LaCr2Si2C (P4/mmm), neutral O interstitial, 24-atom cell
functional: r²SCAN
remark: doubtful
maximum atom-resolved spin moment: 1.640 Bohr magnetons

FeWO4Cl (P4/nmm), nanosheet, 1 ML
functional: r²SCAN+rVV10
remark: not the ground state
maximum atom-resolved spin moment: 3.952 Bohr magnetons

LiNiSO4F (P-1)
functional: r²SCAN+rVV10
maximum atom-resolved spin moment: 1.733 Bohr magnetons

K3ReH6 (Fm-3m)
functional: PBEsol+SOC
maximum atom-resolved spin moment: 1.654 Bohr magnetons
magnitude of the largest atomic orbital magnetic moment: 0.519 Bohr magnetons

HfMoZr6O16 (I222)
functional: LDA
maximum atom-resolved spin moment: 1.472 Bohr magnetons

LaCrF6 (Fm-3m)
functional: optPBE-vdW
maximum atom-resolved spin moment: 2.796 Bohr magnetons

Ba8Mg4AsO11 (C2)
functional: r²SCAN
remark: doubtful
maximum atom-resolved spin moment: 0.213 Bohr magnetons

LiLa2RuO6 (P2_1/c)
functional: vdW-DF2
remark: not the ground state
maximum atom-resolved spin moment: 1.911 Bohr magnetons
experiment: ordered moment = 2.2 μB (for Ru, give or take 0.2, by neutron diffraction)

Rb2AsH (Cmcm), Sr_Rb center, substitution level 1/16
functional: HSE
maximum atom-resolved spin moment: 0.009 Bohr magnetons

Sr4RuMnO8 (Cmmm)
functional: r²SCAN
remark: not the ground state
maximum atom-resolved spin moment: 2.894 Bohr magnetons

MnSn2O2Cl2 (C2/m), nanosheet, 2-layer stack
functional: vdW-DF-cx
remark: not the ground state
maximum atom-resolved spin moment: 4.529 Bohr magnetons

Mn2TiSe4 (Cm), (010)-oriented surface, film thickness 3.5 Å
functional: HSE
maximum atom-resolved spin moment: 4.564 Bohr magnetons

A-Gd2O3, (0001)-oriented surface, film thickness 17.5 Å
functional: r²SCAN
maximum atom-resolved spin moment: 6.752 Bohr magnetons

CrOF3 (P41)
functional: optB88-vdW+U
maximum atom-resolved spin moment: 1.213 Bohr magnetons

CaMnF6 (C2/m), (010)-oriented surface, film thickness 11.4 Å
functional: HSE
remark: doubtful: the result may have an error that comes from the set-up or the analysis
maximum atom-resolved spin moment: 2.627 Bohr magnetons

Ni2SnO4 (Fd-3m)
functional: rSCAN
maximum atom-resolved spin moment: 1.652 Bohr magnetons

AuCoO2 (R-3m), (11-20)-oriented surface, film thickness 10.0 Å
functional: r²SCAN+rVV10
maximum atom-resolved spin moment: 2.633 Bohr magnetons

Ni2SiO4 (Fd-3m)
functional: HSE
maximum atom-resolved spin moment: 1.713 Bohr magnetons
experiment: Ni2SiO4 (Pnma): ordered moment = 2.08 μB (for Ni, the larger of two sites' moments, at 2 K, by neutron diffraction, on a powder)

V5O12 (P1)
functional: r²SCAN
maximum atom-resolved spin moment: 0.626 Bohr magnetons

weberite-type La3NbO7 (Pnma), Sr_La center (6-fold site), substitution level 1/12
functional: RS-DDH
maximum atom-resolved spin moment: 0.148 Bohr magnetons

Na2MnSnSe4 (I-4)
functional: SOGGA
remark: doubtful: it relaxed to a cell whose proportions differ from the given one's by over 8%
maximum atom-resolved spin moment: 4.104 Bohr magnetons

BaMnP2S8 (P-3), (10-10)-oriented surface, film thickness 10.0 Å
functional: HSE
maximum atom-resolved spin moment: 3.780 Bohr magnetons

CsCo3O6 (C2/m), (010)-oriented surface, film thickness 8.4 Å
functional: HSE
maximum atom-resolved spin moment: 2.271 Bohr magnetons

Ba2RuN2 (I4/mmm), neutral V_N center, 25-site supercell
functional: r²SCAN
remark: doubtful
maximum atom-resolved spin moment: 0.919 Bohr magnetons